Calculated properties

[DFT (r2SCAN)] SmRuAsO in P4/nmm, tetragonal: reflectance (450 nm) = 38 %, reflectance (550 nm) = 46 %, reflectance (633 nm) = 44 %, reflectance (650 nm) = 44 %
[r2SCAN shifted to the HSE06 gap] K2ZnSi2O6 in C2221: refractive index at 589 nm (along a) = 1.59, refractive index at 589 nm (along b) = 1.60, refractive index at 589 nm (along c) = 1.59
[r2SCAN + spin-orbit coupling] antimony trifluoride in Ama2, orthorhombic: r2SCAN gap with the coupling = 4.97 eV; vs measured: optical gap = 4.3 eV (UV-vis-NIR absorption edge)
[r2SCAN+rVV10] C18H12N2O2 in P-1, triclinic: mean Bader charge (C) = 0.19 e, mean Bader charge (H) = 0.14 e, mean Bader charge (O) = -1.25 e, mean Bader charge (N) = -1.31 e
[DFT (r2SCAN)] VPd6Zn in P4/mmm, tetragonal: shear modulus = 65.6 GPa, Young's modulus = 175 GPa, Poisson ratio = 0.34, density = 10.8 g/cm³, hydrostatic bulk modulus = 179 GPa, universal anisotropy index = 1.3
[DFT (r2SCAN)] YRh4B4 in P4_2/n, tetragonal: reflectance (450 nm) = 46 %, reflectance (550 nm) = 49 %, reflectance (633 nm) = 51 %, reflectance (650 nm) = 50 %
[r2SCAN+U] Li4CrW3O12 in P1, triclinic: mean Bader charge (Li) = 0.91 e, mean Bader charge (Cr) = 1.94 e, mean Bader charge (W) = 3.12 e, mean Bader charge (O) = -1.24 e
[hybrid DFT (HSE06)] V2O4(SO4) in Pnma, orthorhombic: calculated least direct gap = 2.45 eV, calculated band gap with spin-orbit coupling = 2.45 eV
[DFT (r2SCAN)] orthorhombic thallium(I) nitrate: electrons per atom (filled shells, O 2p) = 4.5, band centre from the valence band top (filled shells, O 2p) = -3.23 eV
[r2SCAN+U] V2Si2O7 in P-1, triclinic: largest spin moment within a sphere = 1.55 μB
[DFT (r2SCAN)] Rb2SrAg2H6 in R-3m: electron density of states mass = 0.80 m_e, effective density of conduction states at 300 K = 1.8e+19 per cm³, distance to the next conduction band = 1.23 eV, hole mass = 1.7 m_e, hole density of states mass = 2.7 m_e, effective density of valence states at 300 K = 1.1e+20 per cm³
[r2SCAN+rVV10] BaLa2Ge2S8 in Cc, monoclinic: band centre from the valence band top (filled shells, Ge 4s) = -9.69 eV, electrons per atom (filled shells, Ge 4p) = 2.2, electrons per atom (filled shells, S 3p) = 4.7, band centre from the valence band top (filled shells, S 3p) = -1.84 eV
[r2SCAN+rVV10] La2YMgTe5 in Cmc2_1, orthorhombic: nearest neighbours (Mg–Te) = 2.67 Å, nearest neighbours (Y–Te) = 3.04 Å, nearest neighbours (La–Te) = 3.28 Å
[DFT (r2SCAN)] Ag3Au7Sn2 in P2/m, monoclinic: electrons per atom (filled shells, Sn 5p) = 2.8, band centre from the Fermi level (filled shells, Sn 5p) = -3.62 eV
[DFT (r2SCAN)] FrIF6 in R-3: electrons per atom (filled shells, I 5p) = 1.7, band centre from the valence band top (filled shells, I 5p) = -6.72 eV, electrons per atom (filled shells, F 2p) = 5.5, band centre from the valence band top (filled shells, F 2p) = -3.39 eV
[r2SCAN+U] Na2Pu2O7 in P2_1/m, monoclinic: mean Bader basin volume (Na) = 8.8 Å³, mean Bader basin volume (Pu) = 14.3 Å³, mean Bader basin volume (O) = 15.7 Å³
[r2SCAN+rVV10] GdAgTe2 in P-42_1m, tetragonal: bulk modulus = 45 GPa
[DFT (r2SCAN)] Ba2InReO6 in Fm-3m: field gradient Vzz (Ba) = 0.00 ×10²¹ V/m², field gradient Vzz (In) = 0.00 ×10²¹ V/m², field gradient Vzz (Re) = 0.00 ×10²¹ V/m², field gradient Vzz (O) = 6.83 ×10²¹ V/m², field gradient's asymmetry (O) = 0.00, quadrupole coupling size (O) = 4.23 MHz
[DFT (r2SCAN)] Na6Pb3P4S16 in R3m, rhombohedral: gap slope with pressure = -39.2 meV/GPa, calculated gap slope with log volume = 0.97 eV, calculated least direct gap slope with log volume = 0.83 eV, hydrostatic bulk modulus = 24.7 GPa
[DFT (r2SCAN)] CaCu in P2_1/m, monoclinic: bulk modulus = 40 GPa
[r2SCAN+U] Mn2HfF8 in C2/m: magnetic moment = 0.00 μB per atom
[DFT (r2SCAN)] Na4Pa3NbN8 in R-3m, rhombohedral: energy above hull = 41 meV/atom, cohesive energy = 5.55 eV/atom, density = 7.03 g/cm³, formation energy with spin-orbit coupling = -1.304 eV/atom
[DFT (r2SCAN)] Sc6InGa in P4/mmm, tetragonal: magnetisation = 0.25 T, spin polarisation at Fermi level = 72 %
[DFT (r2SCAN)] VZn5 in Cmmm, orthorhombic: states at the Fermi level per eV per atom of its element (V 3d) = 0.96, states at the Fermi level per eV per atom of its element (Zn 3d) = 0.007